Calculated properties

Within EAM (force field), Fe$_2$PtPd$_3$Ni$_2$ (Amm2) is found to have a shear modulus (Hill average) of 52.19 GPa, a Young's modulus (Hill average) of 141.6 GPa, a Poisson's ratio (Hill average) of 0.356, a longitudinal speed of sound in a polycrystal of 4.453 km/s, a transverse speed of sound in a polycrystal of 2.103 km/s and an elastic Debye temperature of 299.1 K.
Li$_2$SbNbO$_6$ (R$\bar{3}$) (under uniaxial strain of -0.75% in the [0001] direction) was studied in PBEsol (remark: without LO-TO splitting), where its highest zone-center phonon equals 834 cm⁻¹.
Experiment gives NiWO4 (monoclinic wolframite, P2/c) a = 4.599, b = 5.664 Å (300 K, powder XRD, on the paper's own axes). wolframite nickel tungstate (FM spin arrangement) was studied in r2SCAN, where its lattice constant a equals 4.586 Å, its lattice constant b equals 5.663 Å, its lattice constant c equals 4.919 Å, its density equals 7.968 g/cm³, its mean distance to the nearest neighbour equals 1.883 Å and its β of the conventional cell equals 90.06 °.
lithium aluminum selenide (R3m) was studied in PBE+D3(BJ), where its formation energy equals -0.96 eV per atom.
Within PBEsol, AlInN$_2$ (P4/mmm) (with the lattice vectors of ScInN$_2$) is found to have a shear modulus (Hill average) of 92.69 GPa, a Young's modulus (Hill average) of 223.6 GPa, an elastic constant C11 of 304.5 GPa, an elastic constant C12 of -9.83 GPa and an elastic constant C13 of 95.19 GPa.
InGaTe$_2$ (R3m) was studied in MACE-MPA-0+D3(BJ) (machine-learned potential), where its bulk modulus equals 27 GPa.
Within PBEsol, TlBiO3 (Pbcm) is found to have a lowest optical phonon at the zone centre (negative if imaginary) of -170.8 cm⁻¹.
Within LDA, KCu2BN2 (I4/mmm) (remark: without LO-TO splitting) is found to have a highest zone-center phonon of 1645 cm⁻¹.
Within PET-OMAD-S (machine-learned potential), Ti$_3$VWC$_5$ (R3m) (strained +1.5% in shear between [0001] and [1$\bar{1}$00]) is found to have an energy relative to the unstrained cell of 1.244 meV/atom and a shear stress of 2.796 GPa.
Within EAM (force field), Fe$_2$CoPt (Pmm2) (remark: doubtful: it relaxed to a cell whose proportions differ from the given one's by over 8%) is found to have a shear modulus (Hill average) of 78.27 GPa, a Young's modulus (Hill average) of 210.8 GPa, a Poisson's ratio (Hill average) of 0.347, a longitudinal speed of sound in a polycrystal of 5.063 km/s, a transverse speed of sound in a polycrystal of 2.452 km/s and an elastic Debye temperature of 361.8 K.
In the lab, Mg2SiO4 (forsterite, Pnma) shows a band gap of 8.7 eV (300 K, normal-incidence specular reflectance). magnesium orthosilicate (P$\bar{3}$m1) (initial symmetry C2/m) was studied in HSE06@PBE, where its calculated smallest direct gap equals 6.639 eV.
Within PBE, Nb2VCo9 (P63mc) is found to have a lattice constant a of 4.681 Å and a lattice constant c of 15.29 Å.
Within PET-OMat-S (machine-learned potential), Li3VS4 (P-43m) is found to have a longitudinal speed of sound in a polycrystal of 3.493 km/s, a transverse speed of sound in a polycrystal of 1.870 km/s and an elastic Debye temperature of 208.6 K.
In experiments on GeO2 (P42/mnm), the volume is 9.26 Å³/atom (diffraction). GeO2 (Pccn) was studied in r2SCAN, where its volume equals 16.1 Å³ per atom.
Experimentally, unstrained InSe (γ, R3m) has a hole mass of 0.73 m_e (in the basal plane, photoluminescence). Within PBE+D3(BJ), β-indium monoselenide (P6$_3$/mmc) (-1.5% (0001) biaxial strain) is found to have a hole mass (harmonic mean over directions) of 0.179 m_e, an energy relative to the unstrained cell of 3.277 meV/atom and a mean in-plane stress, positive in tension of -1.201 GPa.
Fe$_6$GeSi (P4/mmm) (+2% (001) biaxial strain) was studied in PBE, where its magnetic moment equals 1.58 μB per atom.
Within PBEsol, AlIn$_3$Sb$_2$P$_2$ (Cmm2) (under 3 GPa pressure) is found to have a volume of 27.0 Å³ per atom.
Within optB88-vdW, Sr$_2$ZrTiO$_6$ (P4/mcc) is found to have a volume of 13.2 Å³ per atom.
Within PBE, Ru$_2$PtNiGe$_4$ (Pm) (+1.6% (001) biaxial strain) is found to have a volume of 15.4 Å³ per atom.
AgO$_2$ (Fd$\bar{3}$m) was studied in PBE, where its density equals 4.910 g/cm³, its mean distance to the nearest neighbour equals 2.106 Å, its lattice constant a equals 9.113 Å and its mean distance from the Ag site to its 6 nearest neighbours equals 2.106 Å.
Within PBE+U, Li$_4$NiSi$_2$O$_7$ (Cc) is found to have a magnetic moment of 0.14 μB per atom.
Ru$_4$Sn$_3$Si (R3) was studied in PBEsol, where its formation energy equals -0.16 eV per atom.
tungsten monosulfide (P$\bar{6}$m2) was studied in r2SCAN, where its density equals 12.43 g/cm³, its mean distance to the nearest neighbour equals 2.477 Å, its lattice constant a equals 3.142 Å, its lattice constant c equals 3.374 Å and its mean distance from the W site to its 6 nearest neighbours equals 2.477 Å.
Li$_2$Ni$_2$TeO$_6$ (C2/m) was studied in PBE+U, where its largest spin moment on one atom equals 1.770 μB.
SnCdS$_2$ (R$\bar{3}$m) was studied in WC, where its volume equals 21.7 Å³ per atom.
SnSi5C4Ge2 (P3m1) was studied in SevenNet-0 (machine-learned potential), where its elastic constant C44 equals 42.68 GPa.
Within HSE06, InScAl$_2$N$_4$ (P3m1) (+2% biaxial strain parallel to (10$\bar{1}$0), zero out-of-plane strain) is found to have a calculated smallest direct gap of 2.468 eV.
Ga$_6$P$_3$As$_2$Sb (Cm) (+2% (010) biaxial strain) was studied in BLYP+D3, where its volume equals 24.5 Å³ per atom.
Within PBE, Zr$_2$Nb$_2$MoC$_5$ (R$\bar{3}$m) is found to have a formation energy of -0.59 eV per atom.
CsTlTiBr$_6$ (P3m1) was studied in HSE06, where its calculated smallest direct gap equals 2.680 eV.
ScPb$_2$PSe$_6$ (Fm$\bar{3}$m) was studied in PET-MAD-S 1.6 (machine-learned potential) (remark: without LO-TO splitting), where its highest zone-center phonon equals 251 cm⁻¹.
Within vdW-DF-C09, CdCl2-type CoCl2 (R-3m) (-0.8% uniaxial strain along [11-20]) is found to have a magnetic moment of 1.00 μB per atom.